Simulation summary

At the hybrid DFT (HSE06) level, an ultrathin sheet of GeSnSTe (space group Amm2) (2-layer) (remark: doubtful) shows an electron affinity (EA) of 4.11 eV.
At the DFT (PBE) level, a (110) film of GaSb (about 9 Å thick) shows an electron affinity (EA) of 4.03 eV.
At the DFT (r2SCAN) level, the (110) surface of zinc-blende ZnSe (space group F-43m) (6.0 Å film) shows an electron affinity (EA) of 3.49 eV. Measurements on it find an electron affinity of 4.12 eV ((110) face, photoemission ionisation energy minus band gap).
According to DFT (PBE), an ultrathin sheet of molybdenum ditelluride (MoTe2) has an electron affinity (EA) of 3.79 eV.
According to DFT (PBEsol), a (11-20)-oriented surface of ordered Na0.75Li0.25S (space group P-6m2) (t_film = 8.6 Å) has an electron affinity (EA) of 2.89 eV.
According to BLYP, an ultrathin sheet of alpha-tin monoxide (space group P4/nmm) (4-layer) has an electron affinity (EA) of 3.55 eV. Experimentally, SnO (P4/nmm) has an electron affinity of 3.8 eV (printed film about 4 nm thick, UPS).
According to TPSS, the (110) surface of H4NBr (space group P-43m) (5.6 Å film) has an electron affinity (EA) of 1.63 eV.
According to r2SCAN+rVV10, an ultrathin sheet of 3R-molybdenum diselenide (space group R3m) (5-layer) (remark: doubtful) has an electron affinity (EA) of 4.36 eV.
According to DFT (PBE), a (11-20)-oriented surface of C2Si (space group P3m1) (t_film = 5.9 Å) has an electron affinity (EA) of 4.68 eV.
According to LAK, an I-for-Se substitution (I(Se)) (site 2 of 3) in a sheet of W2Mo2S5Se3 (16.7% I substitution) (remark: doubtful) has an electron affinity (EA) of 3.58 eV.
At the DFT (r2SCAN) level, an ultrathin sheet of GeBiInTe4 (space group R3m) (2-layer) (remark: doubtful) shows an electron affinity (EA) of 4.53 eV.
At the HSEsol level, a (11-20)-oriented surface of BaYbPBr (space group R3m) (t_film = 4.4 Å) (remark: 4f levels left out) shows an electron affinity (EA) of 1.92 eV.